When ScNiIn₂ (No. 63) is calculated with r²SCAN, the atomic volume is 19.0 Å^3/atom.
When PdCuAs (No. 107) is calculated with r²SCAN, the atomic volume is 14.6 Å^3/atom.
We ran r²SCAN on CaHgTi₂O₆ (No. 15) and found that its atomic volume is 14.4 Å^3/atom.
We ran r²SCAN on Cu₅PSe₄Cl₂ (No. 38) and found that its atomic volume is 19.3 Å^3/atom.
We ran r²SCAN+rVV10 on RaAc₂ZnS₅ (No. 140) and found that its atomic volume is 25.9 Å^3/atom.
When BaPt₃AuGa (No. 187) is calculated with r²SCAN, the atomic volume is 19.9 Å^3/atom.
When Sc₄MgCo (No. 216) is calculated with r²SCAN, the atomic volume is 21.3 Å^3/atom.
We ran r²SCAN on Gd₂Rh₂Pb (No. 65) and found that its atomic volume is 22.8 Å^3/atom.
When Tl₂MnCr₂Se₆ (No. 12) is calculated with r²SCAN, the atomic volume is 24.7 Å^3/atom.
We ran r²SCAN+U on RbU₂O₆ (No. 74) and found that its atomic volume is 19.5 Å^3/atom.
We ran r²SCAN on Na₂Al₂SnO₆ (No. 162) and found that its atomic volume is 11.3 Å^3/atom.
When Li3Lu(BO3)2 (P21/c) is calculated with r²SCAN, the atomic volume is 10.1 Å^3/atom.
When V11Sb9O40 (P-1) is calculated with r²SCAN+U, the atomic volume is 10.9 Å^3/atom.
In the lab, YbNiIn2 (Cmcm) shows a volume of 21.08 Å³/atom (diffraction). We ran r²SCAN on YbNiIn2 (Cmcm) and found that its atomic volume is 20.7 Å^3/atom.
When LaRhF₆ (No. 225) is calculated with r²SCAN, the atomic volume is 19.8 Å^3/atom.
When MgAuF₅ (No. 2) is calculated with r²SCAN, the atomic volume is 13.6 Å^3/atom.